Computed values

At the DFT (r2SCAN) level, PdThLu (Pnma) shows a mean atomic volume of 25.6 Å³ per atom. According to r²SCAN+U, Tc2VLiO6 (R3) has a mean atomic volume of 10.3 Å³ per atom. According to r²SCAN+U, Co4F11 (P1) has a mean atomic volume of 13.1 Å³ per atom. Experiment gives PtGa2 (Fm-3m) a volume of 17.21 Å³/atom (diffraction). At the DFT-PBEsol level, fluorite-type PtGa2 (Fm-3m) shows a mean atomic volume of 17.3 Å³ per atom. At the r²SCAN+rVV10 level, KRe2N5 (P31m) (no spin) shows a mean atomic volume of 16.8 Å³ per atom. According to DFT-PBE, cubic Laves phase Ni2Gd has a mean atomic volume of 15.6 Å³ per atom. According to hybrid DFT (HSE06), TmLiS2 (R-3m) has a mean atomic volume of 19.6 Å³ per atom. According to r²SCAN+U, TlFeCrF6 (P42/mmc) has a mean atomic volume of 14.5 Å³ per atom.